Calculated properties

Compound & Space group & System & Theory & Remark & Calculated energy band gap [eV] & experimental value \\
\hline
3R-molybdenum(IV) telluride & No. 160 & two-dimensional (2D) nanosheet, 1 layer & rev-vdW-DF2 & - & 1.10 & MoTe2 (P63/mmc): optical gap = 1.15 eV (film, 2 layers, 2 K, photoluminescence) \\
ordered Mg0.5Zn0.5Se & No. 156 & - & revPBE+D3 & - & 1.65 & - \\
Ru5Rh & C2/m & (100) surface, 13.1 Å film & DFT-PBEsol & - & 0.00 & - \\
Ga2AlPAs2 & Cm & (010) surface, 4.0 Å film & HSE06@PBE & - & 2.54 & - \\
CdPTe3 & No. 12 & - & DFT (LDA) & - & 0.18 & - \\
Au3CuIn2 & - & thin (110)-oriented layer, about 8 Å thick, with Al for the outermost In & DFT-PBEsol & - & 0.00 & - \\
(001)-oriented chromous fluoride surface & No. 14 & 7.1 Å film & DFT-PBE & - & 0.00 & - \\
stishovite (SiO2) & P42/mnm & (001) surface, 4.0 Å film & DFT-PBEsol & - & 1.81 & bulk SiO2 (P42/mnm): optical gap = 8.75 eV (single crystal, 290 K, optical absorption threshold) \\
ordered CsGeICl0.5Br1.5 & No. 1 & - & DFT (LDA) & - & 0.19 & - \\
(001)-oriented monoclinic trinickel tetraselenide surface & - & 5.3 Å film & PW91 & - & 0.00 & bulk Ni3Se4 (C2/m): band gap = 0 eV (metallic, no gap) \\
(100)-oriented RbTlO surface & No. 129 & 10.2 Å film & DFT-PBE & - & 0.64 & - \\
ordered Sb2Se1.5Te1.5 & No. 12 & - & HSEsol & - & 0.20 & Sb2Se1.5Te1.5 (alloy): optical gap = 0.09 eV (optical properties) \\
SnO2 & P3221 & - & DFT-PBE & - & 1.85 & SnO2 (phase not stated): band gap = 3.5 eV (before swift heavy ion irradiation) \\
tungsten sulfide selenide & No. 12 & two-dimensional (2D) nanosheet, 4 layers & HSE06@PBE & - & 1.59 & WSeS (P3m1): optical gap = 1.9 eV (film, 1 layer, 0 K, photoluminescence) \\
GeSc2SeTe3 & No. 44 & - & rVV10 & doubtful: the gap is so narrow that the bands may be crossed or inverted & 0.08 & - \\
ilmenite magnesium titanium trioxide & - & - & PBE0 & - & 6.06 & band gap = 3.7 eV (geikielite) \\
(11-20)-oriented ordered In0.5Al0.5N surface & No. 156 & 9.9 Å film & DFT-PBEsol & - & 1.03 & In0.5Al0.5N (alloy, wurtzite, P63mc): optical gap = 2.56 eV (film, sputtered on sapphire, degenerate n-type 10^20-10^21 cm-3, Burstein-Moss shifted) \\
(100)-oriented NaZnAs surface & No. 129 & 10.3 Å film & DFT-PBEsol & - & 0.18 & - \\
ordered Sn0.625Si0.375 & No. 215 & - & DFT-r2SCAN & doubtful: the gap is so narrow that the bands may be crossed or inverted & 0.13 & - \\
(110)-oriented zinc telluride surface & - & 10.9 Å film & DFT-PBE & - & 1.61 & bulk ZnTe (sphalerite, F-43m): band gap = 2.25 eV (at Γ) \\
SnGeSe2 & P21/m & sheet, 1 layer & GLLB-SC & - & 1.43 & - \\
(11-20)-oriented K4ZnP2 surface & No. 166 & 8.5 Å film & DFT-HSE06 & - & 0.79 & - \\
(100)-oriented ordered Zr0.5Ti0.5O2 surface & No. 119 & 5.9 Å film & HSEsol & - & 4.11 & bulk Zr0.5Ti0.5O2 (alloy, Pbcn): band gap = 3.65 eV (diffuse reflectance at room temperature) \\
zinc metagermanate & No. 72 & - & DFT-PBE & - & 2.32 & - \\